When AgEuSeF in P4/nmm is calculated with hybrid DFT (HSE06), the volume is 20.2 Å³ per atom. As measured, it has a volume of 19.89 Å³/atom (293 K, diffraction).

When zinc blende beryllium monosulfide is calculated with HISS, the theoretical band gap is 4.58 eV. In the lab, it shows a band gap of 5.5 eV.

When La4S4TeSe in C2/m is calculated with DFT-PBEsol, the volume is 33.5 Å³ per atom.

We ran DFT (r2SCAN) on Hg4S3Se in I4/mmm (on the lattice of Cd4S3Se) and found that its density of states within about 0.2 eV of the Fermi level is 0.425 states/eV per atom.

When intermetallic NbCoPb in F-43m is calculated with PET-OMat-S (machine-learned potential), the volume is 18.6 Å³ per atom.

When GaIn2BSb3P in Pmm2 is calculated with DFT (r2SCAN), the mean distance from P to its nearest neighbour is 2.441 Å.

When ordered PbS0.25Te0.75 in C2/m is calculated with hybrid DFT (HSE06), the volume is 32.4 Å³ per atom.

When Ti2Si3C5 in I-4m2 is calculated with r²SCAN+rVV10, the hole mass (harmonic mean over directions) is 0.668 m_e.

We ran rev-vdW-DF2 on Rh3Zn2In in P4/mmm (remark: doubtful: it includes the strain energy of another functional's geometry) and found that its formation energy is -0.38 eV per atom.

We ran hybrid DFT (HSE06) on RbLi2F3 in I4/mmm and found that its theoretical smallest direct gap is 9.479 eV, its hole mass (harmonic mean over directions) is 2.209 m_e, its shear modulus (Hill average) is 18.39 GPa, its Young's modulus (Hill average) is 48.95 GPa, its elastic constant C11 is 74.29 GPa and its elastic constant C12 is 70.77 GPa.

When SrCaPt2Ge2Si4 in Amm2 is calculated with hybrid DFT (HSE06), the theoretical band gap is 0.00 eV.

We ran DFT (r2SCAN) on InAlN2 in P3m1 (+1.6% uniaxial strain along [1-100]) and found that its energy relative to the unstrained cell is 2.305 meV/atom and its uniaxial stress, positive in tension is 3.538 GPa.

We ran PET-OMat-S (machine-learned potential) on intermetallic Nb4Ir in I4/m (remark: without LO-TO splitting) and found that its highest zone-center phonon is 259 cm⁻¹.

We ran hybrid DFT (HSE06) on osmium aluminum silicide (Os6AlSi) in P4/mmm (constrained to the Ni6AlSi lattice) (remark: without LO-TO splitting) and found that its highest zone-center phonon is 475 cm⁻¹.

When HgSbP in P3m1 is calculated with rVV10, the volume is 29.4 Å³ per atom.

When TaInTlKSe4 in I222 is calculated with DFT (r2SCAN), the mean distance from In to its 4 nearest neighbours is 3.116 Å.

We ran HISS+SOC on Rh2GeSb in Pmc21 and found that its theoretical band gap is 0.00 eV.

When MgVAsO2F8 in Cm (on the lattice of MgNbVO2F8) is calculated with GW (G₀W₀@r²SCAN), the theoretical smallest direct gap is 6.286 eV.

When LaHfTaO6 in P42nm is calculated with DFT-PBEsol, the electron effective mass is 2.03 electron masses.

We ran DFT (r2SCAN) on Na3BiSe4 in Cmmm (remark: doubtful: it relaxed to a cell whose proportions differ from the given one's by over 8%; without LO-TO splitting) and found that its highest zone-center phonon is 196 cm⁻¹.

When Ga2Y3N5 in R3m is calculated with DFT (r2SCAN), the theoretical smallest direct gap is 1.555 eV.

We ran DFT (LDA) on ordered ZnSiP0.5As1.5 in C2 (+3% isotropic strain within the (001) plane) and found that its volume is 20.8 Å³ per atom.

We ran hybrid DFT (HSE06) on ordered In0.4Al0.6As0.6P0.4 in R3m (remark: doubtful) and found that its electron effective mass is 0.34 electron masses.

We ran PET-OMAD-S (machine-learned potential) on intermetallic AuAg2In in P4/mmm and found that its elastic constant C44 is 24.91 GPa and its Poisson's ratio (Hill average) is 0.394.